First-principles data

GeSe6Si2 in #43, start: r²SCAN / GW (G₀W₀@r2SCAN) / calculated VBM–CBM gap: 3.3 eV
ordered Mg0.25Zn0.75Se0.0625S0.9375 in #160 / evGW0 / calculated VBM–CBM gap: 4.2 eV
LaRhO3 in Pnma / r²SCAN / calculated VBM–CBM gap: 0.8 eV; vs observed: band gap = 1.6 eV (perovskite, approximate value)
Ca2ZrO4 in Pbam / DD-r2SCANH with spin-orbit coupling / calculated VBM–CBM gap: 6.7 eV
ordered Ga0.8Al0.2Sb in #160 / HSE06 / calculated VBM–CBM gap: 1.0 eV; vs observed: Ga0.8Al0.2Sb (alloy, F-43m): band gap = 0.94 eV (300 K, cast ingot, p-type 8.6e17 to 2.8e18 cm-3, optical)
Li4MnW3O12 in P1 / r2SCAN+U / calculated VBM–CBM gap: 0.9 eV
BiMg32Nb15O72 in #143 / HSE06 / calculated VBM–CBM gap: 4.2 eV
AlNaO4Si in #198 / HSE06 / calculated VBM–CBM gap: 6.4 eV
BiGe8Sb15Zn8 in #5 / HSEsol / calculated VBM–CBM gap: 0.5 eV
Cu2MgS3SeSi in #8 / r²SCAN / calculated VBM–CBM gap: 1.9 eV
Na2HgSnS4 in I-4 / HSE06 / calculated VBM–CBM gap: 2.6 eV
ThOS in P4/nmm / HSE06 / calculated VBM–CBM gap: 2.0 eV; vs observed: band gap = 2.22 eV (single crystal, single-crystal optical absorption)
PdSe (palladium(II) selenide) in #135 / HSE06 / calculated VBM–CBM gap: 0.9 eV; vs observed: PdSe (P42/m): band gap = 0.2 eV (thermal gap)
Bi2Pb4Se7 in #166 / HSE06 / calculated VBM–CBM gap: 0.9 eV
Y2PtGa3 in Cm / r²SCAN / calculated VBM–CBM gap: 0.0 eV
O8Ra2Ru3 in #12 / r²SCAN / calculated VBM–CBM gap: 0.5 eV
In28Ga3AsO48 in P-1 / HSEsol / calculated VBM–CBM gap: 1.4 eV
CuK2P in #63 / HSE06 / calculated VBM–CBM gap: 1.9 eV
Ni5SbZn2 in #139 / r²SCAN / calculated VBM–CBM gap: 0.0 eV
MgSb2Se4 in #12 / DD-RSH-CAM with spin-orbit coupling / calculated VBM–CBM gap: 1.6 eV
alpha-dysprosium(III) sulfide / HSE06+D3 (remark: 4f levels left out) / calculated VBM–CBM gap: 1.1 eV; vs observed: band gap = 1.77 eV (orthorhombic)
MgO6Pb2Te in #225 / HSE06+D3 / calculated VBM–CBM gap: 4.2 eV
CrOs3 in P63/mmc / r²SCAN / calculated VBM–CBM gap: 0.0 eV
Sc2Se4Sn in #227 / r2SCAN+rVV10 / calculated VBM–CBM gap: 0.7 eV